Simulation summary

We ran r2SCAN meta-GGA on tetragonal Rb3MgH5 (No. 140) and found that its volume is 21.2 Å³ per atom. When Rb3MgH5 (P4/ncc) is measured, the volume is 22.23 Å³/atom (diffraction). When rhombohedral Y9Al5S21 (No. 146) is calculated with r2SCAN meta-GGA, the volume is 21.0 Å³ per atom. We ran r2SCAN meta-GGA on Ni4FeS4 (P4mm) and found that its volume is 15.3 Å³ per atom. When CdI2-type SiS2 (No. 164) is calculated with vdW-DF3-opt2, the volume is 18.1 Å³ per atom. In the lab, SiS2 (I-42d) shows a volume of 21.34 Å³/atom (diffraction). When monoclinic Ge5Te6 (No. 15) is calculated with r2SCAN meta-GGA, the volume is 31.4 Å³ per atom. When tetragonal Fe4Al3Si (No. 139) is calculated with r2SCAN meta-GGA, the volume is 11.7 Å³ per atom. We ran r2SCAN meta-GGA on NdB6 (Pm-3m) and found that its volume is 10.1 Å³ per atom. When NdB6 (Pm-3m) is measured, the volume is 10.05 Å³/atom (diffraction). We ran r2SCAN+U on Sr2FeMoO6 (I4/m) and found that its volume is 12.3 Å³ per atom. In the lab, Sr2FeMoO6 (I4/mmm) shows a volume of 12.28 Å³/atom (diffraction). We ran HSE06 hybrid DFT on rhombohedral SbSiTe3 (No. 148) and found that its volume is 34.9 Å³ per atom. We ran r2SCAN meta-GGA on rhombohedral Sr2Pd3In (No. 166) and found that its volume is 22.0 Å³ per atom. When monoclinic La3As2Te (No. 12) is calculated with r2SCAN meta-GGA, the volume is 31.2 Å³ per atom. When Cs4NbO4 (I-4) is calculated with rev-vdW-DF2, the volume is 33.4 Å³ per atom. We ran r2SCAN meta-GGA on tetragonal Zr3As (No. 86) and found that its volume is 20.8 Å³ per atom. We ran r2SCAN meta-GGA on orthorhombic NaV2O4 (No. 59) and found that its volume is 11.8 Å³ per atom. Experimentally, NaV2O4 (C2/c) has a volume of 11.58 Å³/atom (293 K, diffraction). We ran HSE06 hybrid DFT on tetragonal Ag2HgGeTe4 (No. 82) and found that its volume is 32.4 Å³ per atom. When orthorhombic Ta3V2B6 (No. 65) is calculated with r2SCAN meta-GGA, the volume is 9.9 Å³ per atom.